Simulation summary

crystal	space group	functional	mean atomic volume [A^3/atom]	expt.
SrLuCuS₃	Cmcm	DFT-PBEsol	20	volume = 21.15 Å³/atom (298 K, diffraction)
BiIn₂SbTe₆	Pm	r2SCAN+D3(BJ)	33	-
ZnHg₃Te₄	Amm2	AM05	35	-
La₃YO₄Br₂I₂	I4mm	SevenNet-l3i5+D3(BJ) (machine-learned potential)	23	-
Zn₂Al₂Se₅	P-3m1	rVV10	23	-
Sr₂CAs₂ClBr	Cm	optB88-vdW	30	-
TiGaB	P-6m2	MACE-MPA-0 (machine-learned potential)	12	-
NiAgCu₂	P2/m	DFT (LDA)	12	-